| crystal | space group | case | method | remark | result | lab value |
|---|---|---|---|---|---|---|
| Hf6MnInBi | P-6 | - | MACE-MPA-0 (machine-learned potential) | - | formation enthalpy -0.2 eV/atom | - |
| TaNbAu8Ag2 | P4/mmm | 1/1 superlattice | AM05 | doubtful: it includes the strain energy of another functional's geometry | formation enthalpy -0.1 eV/atom | - |
| D022 VNi3 | - | - | r²SCAN | - | unit-cell edge length a 3.491 Å; c-axis length 7.142 Å; density 8.662 g/cm3; mean nearest-neighbour distance 2.469 Å; average distance from Ni to its 12 nearest neighbors 2.487 Å | a = 3.522, c = 7.184 Å (diffraction) |
| CdTiAlGa | Pmmm | 1/1 superlattice | rev-vdW-DF2 | - | density of electronic states g(E) within roughly 0.4 eV on either side of the Fermi level 0.399 states/eV per atom | - |
| SrFeO2 | Cmcm | - | WC | doubtful: it includes the strain energy of another functional's geometry | formation enthalpy -2.1 eV/atom | - |
| Cd2Mg4S2Te3Se | Cm | - | HSE06 | - | computed bandgap 1.9 eV | - |
| Ag2Au2SnGeO4 | C2 | 1/1 superlattice | SevenNet-l3i5 (machine-learned potential) | - | formation enthalpy -0.5 eV/atom | - |
| Mn2FeCo | C2/m | 2 + 2 superlattice | r²SCAN | - | computed bandgap 0.0 eV | - |
| Ru6Al5Ge | Cmmm | - | MACE-MPA-0 (machine-learned potential) | - | formation enthalpy -0.6 eV/atom | - |
| ordered GeSe0.5Te0.5 | Pm | - | r2SCAN+rVV10 | - | average volume per atom 27 Å³/atom | - |
| AgO | C2/m | - | PBEsol+D3 | - | density of electronic states g(E) within roughly 0.4 eV on either side of the Fermi level 0.399 states/eV per atom | - |
| ZnGa2S4 | P-42m | - | HSE06 | - | density 3.774 g/cm3; unit-cell edge length a 5.196 Å; c-axis length 5.428 Å; average distance from S to its 3 nearest neighbors 2.312 Å | ZnGa2S4 (phase not stated): density = 3.8 g/cm³ (defect chalcopyrite structure uncertain) |